Cr (Im-3m)
functional: GGA-PBE
remark: doubtful
unit-cell parameter a: 2.848 Å
density: 7.476 g/cc
average nearest-neighbor distance: 2.466 Å
closest interatomic contact involving chromium: 2.466 Å
experiment: a = 2.884 Å (bcc, X-ray diffraction), density 7.19 g/cm³ (at STP)

wolframite-type WNiO4, under uniaxial strain of -1.5% in the [001] direction
functional: GGA-PBEsol
unit-cell parameter a: 4.554 Å
cell length b: 5.652 Å
c: 4.820 Å
density: 8.206 g/cc
average nearest-neighbor distance: 1.872 Å
shortest W–X distance (X in the first shell): 1.810 Å
experiment: WNiO4 (monoclinic wolframite, P2/c): a = 4.599, c = 4.907 Å (diffraction, on the paper's own axes)

monoclinic ordered Ta0.5Nb0.5C (Cm, #8), under uniaxial strain of -3% in the [100] direction
functional: GGA-PBE
unit-cell parameter a: 10.20 Å
cell length b: 3.203 Å
c: 8.932 Å
density: 11.15 g/cc
average nearest-neighbor distance: 2.221 Å
shortest C–X distance (X in the first shell): 2.215 Å

tetragonal PbNbSr2O6 (P4/mmm, #123)
functional: GGA-PBEsol
unit-cell parameter a: 4.166 Å
c: 8.428 Å
density: 6.486 g/cc
average nearest-neighbor distance: 2.206 Å

GeSi9 (Cm), at 1.5 GPa
functional: GGA-PBEsol
unit-cell parameter a: 12.74 Å
cell length b: 3.848 Å
c: 9.407 Å
density: 2.694 g/cc
average nearest-neighbor distance: 2.346 Å
shortest Si–X distance (X in the first shell): 2.339 Å

rhombohedral ordered Si0.5Ge0.5 (R-3m, #166)
functional: GGA-PBE
unit-cell parameter a: 3.960 Å
c: 19.38 Å
density: 3.813 g/cc
average nearest-neighbor distance: 2.392 Å

orthorhombic Zr2Cr4Si5 (Ibam, #72)
functional: GGA-PBE
unit-cell parameter a: 7.596 Å
cell length b: 16.10 Å
c: 4.955 Å
experiment: a = 7.635, b = 16.125, c = 5.001 Å (diffraction, on the paper's own axes)

trigonal ordered W0.75Mo0.25SSe (P3m1, #156), -2% equibiaxial strain in (0001)
functional: PBE+D3(BJ)
unit-cell parameter a: 3.148 Å
c: 25.05 Å
density: 8.432 g/cc
average nearest-neighbor distance: 2.448 Å
shortest S–X distance (X in the first shell): 2.391 Å
maximum first-shell bond length around sulfur: 2.407 Å

W3MoS4Te4 (Pm), +3% uniaxial strain along [010]
functional: r2SCAN+D3(BJ)
unit-cell parameter a: 5.889 Å
cell length b: 3.439 Å
c: 13.30 Å
density: 7.926 g/cc
average nearest-neighbor distance: 2.552 Å
shortest Te–X distance (X in the first shell): 2.696 Å

monoclinic ordered Zr0.5Ti0.5H (Pm, #6), +1.5% equibiaxial strain in (001)
functional: GGA-PBE
unit-cell parameter a: 5.808 Å
cell length b: 3.171 Å
c: 7.727 Å
density: 4.960 g/cc
average nearest-neighbor distance: 1.935 Å
shortest Zr–X distance (X in the first shell): 2.023 Å

rhombohedral In3BiO6 (R3, #146), +2% equibiaxial strain in (0001)
functional: GGA-PBEsol
unit-cell parameter a: 5.756 Å
c: 14.37 Å
density: 7.848 g/cc
average nearest-neighbor distance: 2.178 Å
shortest In–X distance (X in the first shell): 2.134 Å
maximum first-shell bond length around indium: 2.289 Å

rhombohedral IrCoPb3O6 (R-3c, #167)
functional: PBE+U
unit-cell parameter a: 10.23 Å
c: 10.88 Å

NaAlNBr (R3m)
functional: GGA-PBEsol
unit-cell parameter a: 3.859 Å
c: 21.82 Å
density: 2.548 g/cc
average nearest-neighbor distance: 2.106 Å
shortest N–X distance (X in the first shell): 1.694 Å
maximum first-shell bond length around nitrogen: 1.694 Å

trigonal ordered Sn1.5Ge0.5C (P3m1, #156)
functional: GGA-PBEsol
unit-cell parameter a: 3.534 Å
c: 21.47 Å
density: 6.476 g/cc
average nearest-neighbor distance: 2.324 Å
shortest Sn–X distance (X in the first shell): 2.168 Å
maximum first-shell bond length around tin: 3.534 Å

monoclinic Al4W (Cm, #8), under uniaxial strain of +1% in the [001] direction
functional: r²SCAN
unit-cell parameter a: 5.236 Å
cell length b: 17.64 Å
c: 5.251 Å
density: 6.086 g/cc
average nearest-neighbor distance: 2.610 Å
shortest Al–X distance (X in the first shell): 2.541 Å
experiment: unstrained Al4W (Cm): density 6.04 g/cm³ (X-ray)

rhombohedral FeNi (R-3m, #166), +1% equibiaxial strain in (0001)
functional: GGA-PBEsol
unit-cell parameter a: 2.494 Å
c: 12.14 Å
density: 8.725 g/cc
average nearest-neighbor distance: 2.484 Å
shortest Fe–X distance (X in the first shell): 2.484 Å
maximum first-shell bond length around iron: 2.494 Å
experiment: unstrained FeNi (tetrataenite, P4/mmm): density 8.28 g/cm³

cubic Mn (Im-3m, #229), 6 GPa
functional: GGA-PBEsol
unit-cell parameter a: 2.737 Å
density: 8.897 g/cc
average nearest-neighbor distance: 2.370 Å
closest interatomic contact involving manganese: 2.370 Å
experiment: Mn (bcc) at ambient pressure: density 7.43 g/cm³ (293 K)

TiMo4Cr3N8 (P3m1), at 8 GPa
functional: r²SCAN
unit-cell parameter a: 2.784 Å
c: 21.65 Å
density: 7.992 g/cc
average nearest-neighbor distance: 2.079 Å
shortest N–X distance (X in the first shell): 2.015 Å
maximum first-shell bond length around nitrogen: 2.195 Å

tetragonal TiPbO3
functional: GGA-PBEsol
unit-cell parameter a: 3.875 Å
c: 4.191 Å
density: 7.997 g/cc
average nearest-neighbor distance: 1.999 Å
closest interatomic contact involving lead: 2.509 Å
experiment: a = 3.9 Å (tetragonal perovskite, ceramic, 300 K, powder XRD), density 7.9 g/cm³ (single crystal)

CuSb2GaTe5 (P3m1)
functional: PBE+D3(BJ)
unit-cell parameter a: 4.127 Å
c: 16.33 Å
density: 6.998 g/cc
average nearest-neighbor distance: 2.887 Å
shortest Te–X distance (X in the first shell): 2.748 Å
maximum first-shell bond length around tellurium: 3.133 Å

orthorhombic ordered Hf0.4Ti0.6N (Immm, #71), -1.6% equibiaxial strain in (001)
functional: r²SCAN
unit-cell parameter a: 3.040 Å
cell length b: 4.302 Å
c: 15.58 Å
density: 9.302 g/cc
average nearest-neighbor distance: 2.134 Å
shortest Hf–X distance (X in the first shell): 2.151 Å

L10 PtCo, ferromagnetic configuration
functional: GGA-PBE
unit-cell parameter a: 2.691 Å
c: 3.726 Å
density: 15.63 g/cc
average nearest-neighbor distance: 2.663 Å
experiment: PtCo (P4/mmm): a = 2.691, c = 3.684 Å (diffraction); PtCo (phase not stated): density 15.74 g/cm³ (annealed, partially ordered)

trigonal MoSeTe (P3m1, #156), -1.5% equibiaxial strain in (0001)
functional: PBE+D3(BJ)
unit-cell parameter a: 3.334 Å
c: 26.60 Å
density: 7.846 g/cc
average nearest-neighbor distance: 2.602 Å
shortest Mo–X distance (X in the first shell): 2.530 Å
maximum first-shell bond length around molybdenum: 2.702 Å

tetragonal GaBSb2 (P-4m2, #115), 4 GPa
functional: GGA-PBE
unit-cell parameter a: 3.938 Å
c: 5.774 Å
density: 6.009 g/cc
average nearest-neighbor distance: 2.386 Å
average distance from the B site to its 4 nearest neighbors: 2.325 Å